{"formula": "TiNiSi4", "sg": "R-3m", "case": "+1.5% uniaxial strain along [11-20]", "xc": "HSE", "mean atomic volume [Å3/atom]": 14.5}
{"formula": "CsIrSe2", "sg": "P-3m1", "xc": "optB86b-vdW", "mean atomic volume [Å3/atom]": 25.8}
{"formula": "SiC", "sg": "I2_12_12_1", "case": "-1% biaxial strain in the (001) plane", "observed": "unstrained SiC (R3m): volume = 10.35 Å³/atom (diffraction)", "xc": "non-SCC DFTB (tight binding)", "mean atomic volume [Å3/atom]": 12.0}
{"formula": "TaNb2Au3", "sg": "P4/mmm", "xc": "r²SCAN", "mean atomic volume [Å3/atom]": 17.4}
{"formula": "HgZn3S3Se", "sg": "R3m", "xc": "HSE", "mean atomic volume [Å3/atom]": 22.2}
{"formula": "Ti2WPd3Ge3", "sg": "Amm2", "xc": "PET-OMAD-S (machine-learned potential)", "mean atomic volume [Å3/atom]": 15.1}
{"formula": "AcAlF6", "sg": "R-3m", "case": "at 8 GPa", "xc": "optB86b-vdW", "mean atomic volume [Å3/atom]": 11.5}
{"formula": "NbAu2", "sg": "P6/mmm", "observed": "volume = 16.89 Å³/atom (diffraction)", "xc": "PET-OMAD-S (machine-learned potential)", "mean atomic volume [Å3/atom]": 16.8}
{"formula": "Fr2Ga2Sb2O", "sg": "C2/m", "xc": "r²SCAN", "mean atomic volume [Å3/atom]": 32.1}
{"formula": "LaScZn2", "sg": "Fm-3m", "xc": "GGA-PBEsol", "mean atomic volume [Å3/atom]": 21.8}
{"formula": "K5AuCl4", "sg": "C2/m", "xc": "PET-OMAD-S (machine-learned potential)", "mean atomic volume [Å3/atom]": 31.6}
{"formula": "Ti3Si", "sg": "Cmcm", "xc": "r²SCAN+rVV10", "mean atomic volume [Å3/atom]": 15.4}
{"formula": "Zr2ZnIn", "sg": "Pmmm", "xc": "GGA-PBEsol", "mean atomic volume [Å3/atom]": 19.5}
{"formula": "ScAgSSe", "sg": "Cm", "case": "-1% biaxial strain in the (010) plane", "xc": "optPBE-vdW", "mean atomic volume [Å3/atom]": 21.1}
{"formula": "SnHfO3", "sg": "R3m", "xc": "PET-OMAD-S (machine-learned potential)", "mean atomic volume [Å3/atom]": 14.1}
{"formula": "LiFeO2", "sg": "C2/m", "xc": "GGA-PBEsol", "remark": "doubtful", "mean atomic volume [Å3/atom]": 8.0}
{"formula": "chalcopyrite MgSiAs2", "case": "+3% biaxial strain in the (001) plane", "xc": "B3PW91", "mean atomic volume [Å3/atom]": 23.9}
{"formula": "BaCuSnGe2", "sg": "I4mm", "xc": "HISS", "mean atomic volume [Å3/atom]": 23.2}
{"formula": "Ba2AsI", "sg": "R-3m", "xc": "PET-MAD-S 1.6 (machine-learned potential)", "mean atomic volume [Å3/atom]": 42.1}
{"formula": "Cs2Li4Br5Cl", "sg": "I-42m", "case": "at 1.5 GPa", "xc": "LDA", "mean atomic volume [Å3/atom]": 25.0}
{"formula": "HgMg4S5", "sg": "I-4m2", "xc": "SCAN+rVV10", "mean atomic volume [Å3/atom]": 22.9}
{"formula": "LaYNb4Ru6", "sg": "I4/mmm", "xc": "SOGGA", "mean atomic volume [Å3/atom]": 17.0}
{"formula": "SiP", "sg": "R-3m", "observed": "SiP (Cmc21): volume = 20.64 Å³/atom (293 K, diffraction)", "xc": "rVV10", "mean atomic volume [Å3/atom]": 21.0}
{"formula": "Cd4Se3Te", "sg": "Pmm2", "xc": "r²SCAN", "mean atomic volume [Å3/atom]": 30.3}